[DD-RSH-CAM] BiLuO8V2 [I-4]: calculated band gap = 4.26 eV
[r²SCAN] O2Si [C2221], under 4 GPa pressure: longest O bond length in the first coordination shell = 1.615 Å, (V − V_0)/V_0 = -13.48 %
[GGA-PBEsol] KLiO6Ta2 [Pmm2]: a = 3.971 Å, lattice constant b = 7.938 Å, unit cell dimension c = 3.985 Å, density = 6.662 g/cc, avg. NN distance r_NN = 2.028 Å
[GGA-PBEsol] ScPdAu4 [C2/m]: aggregate compressional wave velocity V_P = 3.812 km/s, aggregate shear-wave velocity V_S = 1.724 km/s, elastic-constant Debye temperature T_D = 226.1 K
[GGA-PBEsol] CrFe3Zr2 [R-3m] (remark: not the ground state): elastic tensor component C13 = 143.8 GPa, elastic tensor component C33 = 251.4 GPa, elastic tensor component C44 = 46.04 GPa, frequency of the highest optical mode at Γ in the computed cell = 323.5 cm⁻¹, maximum site-projected spin moment = 0.802 Bohr magnetons, VRH Poisson's ratio = 0.354
[SG4] scheelite-type ScVO4 [I41/a]: calculated band gap = 2.37 eV; vs expt.: ScVO4 (I41/amd): optical gap 3.49 eV (77 K, lowest band of the luminescence excitation spectrum)
[GGA-PBEsol] GeHf2N4 [I-42d], uniaxial strain ∥ [001]: +2.4%, transverse dimensions constant (remark: without LO-TO splitting): highest optical phonon frequency at Γ = 763 cm⁻¹
[r²SCAN] CdS [C2] (remark: doubtful: this method may have relaxed the cell to another structure than the given one): atomic volume = 21.8 Å3/atom; vs expt.: CdS (F-43m): volume 24.81 Å³/atom (diffraction)
[optB88-vdW] CdSnSiO5 [C2/c]: atomic volume = 12.5 Å3/atom
[GGA-PBEsol] La4OSe [Cm]: atomic volume = 29.1 Å3/atom
[rVV10] S3TeWZr [P3m1]: ΔE_f = -0.82 eV per atom
[GGA-PBEsol] LaAg2GeSi [I4mm], -1.2% biaxial strain in the (001) plane: lowest Γ-point phonon frequency excluding acoustic modes (imaginary reported as negative) = 90.85 cm⁻¹
[r2SCAN+rVV10] BP [P-6m2], uniaxial [1-100] strain of -1%: lowest Γ-point phonon frequency excluding acoustic modes (imaginary reported as negative) = 40.05 cm⁻¹
[WC] Cu6IrTi [P4/mmm]: DOS within ~0.2 eV of E_F = 0.940 states/eV per atom
[LDA] AlGaIn2Sb4 [P3m1] (remark: doubtful: it includes the strain energy of another functional's geometry): ΔE_f = -0.09 eV per atom
[GGA-PBEsol] Ta4W5 [P-3m1]: DOS within ~0.2 eV of E_F = 0.606 states/eV per atom
[HSE06] BiK2Se4Y [P2/m] (remark: doubtful): hole eff. mass (directional harmonic avg.) = 0.930 m0
[r²SCAN] C3Ta5V [P3m1]: DOS within ~0.2 eV of E_F = 0.280 states/eV per atom
[r2SCAN+D3(BJ)-ATM] Ag2F8LaSc [I4/mmm] (remark: doubtful: the cell and its end members may not have kept one structure): LaAgF4–ScAgF4 mixing energy (P4/mmm endmembers as reference) = 13.91 meV atom⁻¹
[HSE06] In3Al4P4As3 [R3m]: m_e* = 0.35 m0
[GGA-PBEsol] Nb2Ti2CN [Pm], on the lattice of Hf2Ti2CN: λ = 0.426, electron mean free path (EMFP) at 300 K = 3.783 nm
[PET-OMat-S (machine-learned potential)] InPt2Sc [P63/mmc]: elastic tensor component C44 = 19.22 GPa, VRH Poisson's ratio = 0.394, aggregate compressional wave velocity V_P = 3.828 km/s, aggregate shear-wave velocity V_S = 1.599 km/s, elastic-constant Debye temperature T_D = 201.2 K
[HSE06] VRuCo2 [P4/mmm]: elastic tensor component C13 = 196.8 GPa, elastic tensor component C33 = 462.0 GPa, elastic tensor component C44 = 205.0 GPa, VRH Poisson's ratio = 0.265, aggregate compressional wave velocity V_P = 7.194 km/s, aggregate shear-wave velocity V_S = 4.070 km/s
[HSE06] Au2CoCuSn2 [Immm], uniaxial [100] strain of -0.75% (remark: not the ground state): calculated band gap = 0.00 eV